First-principles data

[self-consistent phonons (a learned potential corrected by r2SCAN+rVV10, on DFT's structure as the potential relaxed it when warm)] trigonal Ag2Mg5Cd3I18 (P321), temperature: 300: lowest static frequency in the superlattice at 300 K by SCPH in a potential corrected to r2SCAN = 16 cm⁻¹, static frequency of the softest mode that doubles the cell at 300 K by SCPH in a potential corrected to r2SCAN = 16 cm⁻¹, static frequency of the lowest optical mode at Γ at 300 K by SCPH in a potential corrected to r2SCAN = 23 cm⁻¹, static frequency of the lowest optical mode at Γ, if it's polar, at 300 K by SCPH in a potential corrected to r2SCAN = 23 cm⁻¹, anharmonicity σ at 300 K by SCPH in a potential corrected to r2SCAN+rVV10 = 0.36, vibrational free energy at 300 K by SCPH in a potential corrected to r2SCAN = -70.3 meV per atom
[self-consistent phonons (a learned potential corrected by r2SCAN+rVV10, on DFT's structure as the potential relaxed it when warm)] HgAl2Si3As4 (C2), temperature: 300: lowest static frequency in the superlattice at 300 K by SCPH in a potential corrected to r2SCAN = 36 cm⁻¹, static frequency of the softest mode that doubles the cell at 300 K by SCPH in a potential corrected to r2SCAN = 40 cm⁻¹, static frequency of the lowest optical mode at Γ at 300 K by SCPH in a potential corrected to r2SCAN = 58 cm⁻¹, static frequency of the lowest optical mode at Γ, if it's polar, at 300 K by SCPH in a potential corrected to r2SCAN = 58 cm⁻¹, anharmonicity σ at 300 K by SCPH in a potential corrected to r2SCAN+rVV10 = 0.19, volume at 300 K by SCPH in a potential corrected to r2SCAN = 22.75 Å³ per atom
[self-consistent phonons (a learned potential corrected by r2SCAN, on DFT's structure as the potential relaxed it when warm)] tetragonal La3Si6N11 (P4bm), temperature: 300: lowest static frequency in the superlattice at 300 K by SCPH in a potential corrected to r2SCAN = 67 cm⁻¹, static frequency of the softest mode that doubles the cell at 300 K by SCPH in a potential corrected to r2SCAN = 67 cm⁻¹, static frequency of the lowest optical mode at Γ at 300 K by SCPH in a potential corrected to r2SCAN = 75 cm⁻¹, static frequency of the lowest optical mode at Γ, if it's polar, at 300 K by SCPH in a potential corrected to r2SCAN = 75 cm⁻¹, anharmonicity σ, with zero-point motion, at 300 K by SCPH in a potential corrected to r2SCAN = 0.18, volume at 300 K by SCPH in a potential corrected to r2SCAN = 12.70 Å³ per atom [experiment: volume = 12.59 Å³/atom (293 K, diffraction)]
[self-consistent phonons (a learned potential corrected by r2SCAN+rVV10, on DFT's structure as the potential relaxed it when warm)] Tl2ReTcS4 (P1), temperature: 300: lowest static frequency in the superlattice at 300 K by SCPH in a potential corrected to r2SCAN = -3 cm⁻¹, static frequency of the softest mode that doubles the cell at 300 K by SCPH in a potential corrected to r2SCAN = -3 cm⁻¹, static frequency of the lowest optical mode at Γ at 300 K by SCPH in a potential corrected to r2SCAN = 19 cm⁻¹, static frequency of the lowest optical mode at Γ, if it's polar, at 300 K by SCPH in a potential corrected to r2SCAN = 19 cm⁻¹, anharmonicity σ at 300 K by SCPH in a potential corrected to r2SCAN+rVV10 = 0.19, volume at 300 K by SCPH in a potential corrected to r2SCAN = 23.17 Å³ per atom
[self-consistent phonons (a learned potential corrected by r2SCAN, on DFT's structure as the potential relaxed it when warm)] cubic Y3GaC (Pm-3m), temperature: 300: lowest static frequency in the superlattice at 300 K by SCPH in a potential corrected to r2SCAN = -23 cm⁻¹, static frequency of the softest mode that doubles the cell at 300 K by SCPH in a potential corrected to r2SCAN = -23 cm⁻¹, static frequency of the lowest optical mode at Γ at 300 K by SCPH in a potential corrected to r2SCAN = 98 cm⁻¹, anharmonicity σ, with zero-point motion, at 300 K by SCPH in a potential corrected to r2SCAN = 0.32, volume at 300 K by SCPH in a potential corrected to r2SCAN = 23.03 Å³ per atom, anharmonicity σ, without zero-point motion, at 300 K by SCPH in a potential corrected to r2SCAN = 0.31
[self-consistent phonons (a learned potential corrected by r2SCAN, on DFT's structure as the potential relaxed it when warm)] orthorhombic Ta2Mo4C3N3 (Imm2), temperature: 300: lowest static frequency in the superlattice at 300 K by SCPH in a potential corrected to r2SCAN = 88 cm⁻¹, static frequency of the softest mode that doubles the cell at 300 K by SCPH in a potential corrected to r2SCAN = 88 cm⁻¹, static frequency of the lowest optical mode at Γ at 300 K by SCPH in a potential corrected to r2SCAN = 153 cm⁻¹, anharmonicity σ, with zero-point motion, at 300 K by SCPH in a potential corrected to r2SCAN = 0.12, volume at 300 K by SCPH in a potential corrected to r2SCAN = 10.51 Å³ per atom, vibrational free energy at 300 K by SCPH in a potential corrected to r2SCAN = 58.8 meV per atom
[self-consistent phonons (a learned potential corrected by r2SCAN+rVV10, on DFT's structure as the potential relaxed it when warm)] rhombohedral KRhSe2 (R-3m), temperature: 300: lowest static frequency in the superlattice at 300 K by SCPH in a potential corrected to r2SCAN = 39 cm⁻¹, static frequency of the softest mode that doubles the cell at 300 K by SCPH in a potential corrected to r2SCAN = 39 cm⁻¹, static frequency of the lowest optical mode at Γ at 300 K by SCPH in a potential corrected to r2SCAN = 106 cm⁻¹, static frequency of the lowest optical mode at Γ, if it's polar, at 300 K by SCPH in a potential corrected to r2SCAN = 106 cm⁻¹, anharmonicity σ at 300 K by SCPH in a potential corrected to r2SCAN+rVV10 = 0.19, volume at 300 K by SCPH in a potential corrected to r2SCAN = 22.75 Å³ per atom